Calculated properties

| crystal | space group | system | measured | method | cell volume per atom [Å³ per atom] |
|---|---|---|---|---|---|
| LaMnSbO6 | P312 | +2% biaxial strain in the (0001) plane | - | DFT-PBEsol | 13 |
| monoclinic Cd₂HgS₂Te | Cm, No. 8 | - | - | WC | 27 |
| orthorhombic cobalt titanate | Pnma, No. 62 | - | CoTiO3 (R-3): volume 10.31 Å³/atom (diffraction) | DFT (r2SCAN) | 10 |
| tetragonal Co₃Cu₅ | P4/mmm, No. 123 | - | - | DFT-PBEsol | 11 |